{"formula": "KCoMn₂O₆", "sg": "P6₃/mcm", "xc": "r2SCAN meta-GGA", "V/N [Å³ per atom]": 13.3}
{"formula": "YTaO₃(TeO₃)", "sg": "P2₁", "xc": "GGA-PBE", "V/N [Å³ per atom]": 13.6}
{"formula": "strontianite (SrCO3)", "sg": "Pnma", "experiment": "volume 12.76 Å³/atom (diffraction)", "xc": "r2SCAN+rVV10", "V/N [Å³ per atom]": 12.7}
{"formula": "Li2SiO3", "sg": "Cmc21", "experiment": "volume 9.83 Å³/atom (298 K, diffraction)", "xc": "GGA-PBE", "V/N [Å³ per atom]": 10.1}
{"formula": "BaCu2O3", "sg": "Pmma", "xc": "r2SCAN+rVV10", "V/N [Å³ per atom]": 14.7}
{"formula": "Mg₂ZnN₂", "sg": "I4/mmm", "xc": "GGA-PBE", "V/N [Å³ per atom]": 12.2}
{"formula": "Cs₂CdTe₂", "sg": "Ibam", "case": "non-spin-polarized", "xc": "GGA-PBE", "V/N [Å³ per atom]": 47.5}
{"formula": "KMnVO₄", "sg": "Cmcm", "experiment": "KMnVO4 (P21/c): volume 14.10 Å³/atom (293 K, diffraction)", "xc": "r2SCAN+U", "V/N [Å³ per atom]": 13.8}
{"formula": "Ba2CuZrO5", "sg": "P4/mmm", "xc": "GGA-PBEsol", "V/N [Å³ per atom]": 14.8}
{"formula": "WO₃", "sg": "P4mm", "experiment": "WO3 (P21/c): volume 13.24 Å³/atom (diffraction)", "xc": "r2SCAN+rVV10", "V/N [Å³ per atom]": 13.8}
{"formula": "RbAuSe₂", "sg": "P4/mbm", "xc": "HSEsol", "V/N [Å³ per atom]": 29.1}
{"formula": "NaFeAs", "sg": "P4/nmm", "xc": "r2SCAN+rVV10", "V/N [Å³ per atom]": 18.6}